| Crystal | Symmetry | System | observed | Theory | Remark | Result |
|---|---|---|---|---|---|---|
| Au2K2MgSe4Zn | C222 | - | - | HSE06 | - | formation energy -0.9 eV/atom |
| C4TaTi2W | P2/m | - | - | N12-SX | - | DOS near EF (about ±0.2 eV) 0.229 states/eV per atom |
| Cu2GeS3 | Imm2 | uniaxial strain ε = -0.75% along [010] | - | TM | - | DOS near EF (about ±0.2 eV) 0.078 states/eV per atom |
| inverse spinel Cd2O4Sn | Imma | - | Cd2O4Sn (Pbam): volume = 12.51 Å³/atom (diffraction) | r2SCAN | - | volume 14 Å^3/atom |
| BrI2K | P6_3/mmc | - | - | r2SCAN | without LO-TO splitting | highest optical phonon frequency at Γ 187 1/cm |
| AgAl2Cu | I-4m2 | - | - | r2SCAN | - | ρ 6.304 g/cm3; nearest-neighbor distance averaged over all atoms 2.728 Å; a-axis lattice constant 3.857 Å; length of lattice vector c 7.979 Å; average Al-site bond length (12 nearest neighbors) 2.759 Å |
| Mo2WAl | P4/mmm | on the lattice of Ti2WAl | - | r2SCAN | - | DOS near EF (about ±0.2 eV) 1.207 states/eV per atom; average Fermi velocity 2.562 10⁵ m/s |
| GaTi3 | Pmmn | - | GaTi3 (P63/mmc): volume = 16.54 Å³/atom (diffraction) | PBEsol | - | volume 16 Å^3/atom |
| CdGaZr4 | I422 | uniaxial strain ε = -1% along [110] | - | MACE-MPA-0 (machine-learned potential) | without LO-TO splitting | highest optical phonon frequency at Γ 178 1/cm |
| AsGa4PSb2 | I-4 | uniaxial strain ε = +1% along [100] | - | PBEsol | - | calculated minimum direct band gap 0.410 eV |
| RhW4 | I4/mmm | - | - | rev-vdW-DF2 | - | formation energy 0.2 eV/atom |
| InO4ScZn | Imma | - | - | GW (G₀W₀@PBE) | - | calculated bandgap 3.8 eV |
| HgSe2Sn2Te | P3m1 | - | - | optB86b-vdW | - | DOS near EF (about ±0.2 eV) 0.347 states/eV per atom |
| Al3LiTi2 | Cmmm | - | - | MS-B86bl | doubtful: it includes the strain energy of another functional's geometry | formation energy -0.3 eV/atom |
| CN3TaTi3 | P4mm | - | - | LDA | - | calculated bandgap 0.0 eV |
| Ag4Al3 | Immm | - | - | MGGAC | - | DOS near EF (about ±0.4 eV) 0.240 states/eV per atom |
| Al2GaMoSc2 | C2/m | +3.6% [010]/[100] shear strain | - | PET-OMAD-S (machine-learned potential) | - | minimum optical phonon frequency ω_min at the Γ point (imaginary modes negative) 102.4 1/cm |
| CrH5KRb | Pmmm | - | - | PBEsol | not the ground state | formation energy -0.1 eV/atom |
| AlN2Sc | R3m | at 8 GPa | - | PBEsol | - | volume 12 Å^3/atom |
| Ag3HfLiSe4 | P-43m | - | - | PBEsol | - | me* 0.24 mₑ |
| IrNbP | P-62m | - | - | PBEsol | - | formation energy -0.8 eV/atom |
| COZr2 | R-3m | uniaxial strain ε = -1% along [0001] | - | SevenNet-0 (machine-learned potential) | - | strain energy per atom 0.723 meV/atom; uniaxial stress (tension positive) -1.766 GPa |
| Ba4BiO8Ta | Cmmm | - | - | rev-vdW-DF2 | - | me* 0.57 mₑ |
| HgSeTeZn | R3m | - | - | r2SCAN | - | formation energy -0.4 eV/atom |
| In2AlP2As | I-4m2 | +0.8% biaxial strain in the (001) plane | - | GFN1-xTB (tight binding) | - | strain energy per atom 0.670 meV/atom; average in-plane stress (tensile positive) 0.540 GPa |
| CsH2I4Rb | I422 | - | - | r2SCAN | - | minimum optical phonon frequency ω_min at the Γ point (imaginary modes negative) 20.16 1/cm; relative permittivity εr (electronic contribution, averaged over directions) 3.112; mean long-wavelength refractive index 1.764; optical birefringence (extraordinary minus ordinary) -0.230 |
| KLuRuH6 | F-43m | - | - | PBEsol | - | me* 0.67 mₑ |
| Li3VS2Se2 | Cmm2 | - | - | PBEsol | - | relative permittivity εr (electronic contribution, averaged over directions) 3.511; mean long-wavelength refractive index 1.874 |
| ilmenite-type NaNbO3 | - | - | - | r2SCAN | - | minimum optical phonon frequency ω_min at the Γ point (imaginary modes negative) 165.6 1/cm; relative permittivity εr (electronic contribution, averaged over directions) 3.746; mean long-wavelength refractive index 1.935; optical birefringence (extraordinary minus ordinary) -0.385 |
| CaCu4P2 | R-3m | with the lattice vectors of CaCu4As2 | - | HSE06 | - | minimum optical phonon frequency ω_min at the Γ point (imaginary modes negative) 18.91 1/cm |
| KSe2Sm | R-3m | at 0.5 GPa | - | HSE06 | - | magnetic moment per atom 1.2 μB per atom |
| Ag4In2ScTi5 | I4/mmm | - | - | SevenNet-0 (machine-learned potential) | - | modulus of rigidity (Hill average) 17.48 GPa; E_VRH 49.35 GPa; highest phonon frequency at q = 0 for the cell used in the calculation 246.1 1/cm; ν_VRH 0.412; longitudinal wave velocity of the polycrystalline aggregate 4.094 km/s; vt (polycrystal) 1.587 km/s |